* FeSi-type TcSi: the RPA on the volume (on r2SCAN's orbitals) RPA equilibrium volume 13.53 Å^3/atom
* Ta₂ZrB₆ (space group #191): the RPA on the volume (on r2SCAN's orbitals) RPA equilibrium volume 9.42 Å^3/atom
* SnOsTh₂ (space group #11): the RPA on the volume (on r2SCAN's orbitals) RPA equilibrium volume 26.92 Å^3/atom
* Sr2(NO3)(OH)3 (space group P-62m): the RPA on the volume (on r2SCAN's orbitals) RPA equilibrium volume 11.07 Å^3/atom; vs observed: volume = 11.20 Å³/atom (293 K, diffraction)